Q: What does HSE06 give for Cs2InBr5 in P4/mmm?
A: The volume is 42.8 Å³ per atom.

Q: What does r2SCAN+D3(BJ) give for Mo2S2SeTe in P3m1?
A: The volume is 20.1 Å³ per atom.

Task: estimate the rVV10 result for cubic Kr (krypton) in Im-3m (remark: doubtful: two programs disagree under rVV10).
Answer: volume 43.1 Å³ per atom

Task: estimate the PET-OMat-S (machine-learned potential) result for chalcopyrite zinc tin arsenide ((001) biaxial strain, ε = +1.5%).
Answer: volume 26.7 Å³ per atom
As measured, unstrained ZnSnAs2 (I-42d) has a volume of 25.04 Å³/atom (diffraction).

Q: What does r2SCAN+rVV10 give for trigonal AlBNSb in P3m1?
A: The volume is 14.1 Å³ per atom.

Q: What does HSE06+D3(BJ) give for trigonal Se2TaTe2Zr in P-3m1?
A: The volume is 23.8 Å³ per atom.

Q: What does PET-OMat-S (machine-learned potential) give for FeCoB2 in P21/m (P21/m order with 60% unlike pairs)?
A: The volume is 7.9 Å³ per atom.

Task: estimate the MACE-MPA-0 (machine-learned potential) result for orthorhombic AlNi4Ru3 in Pmmm.
Answer: volume 12.4 Å³ per atom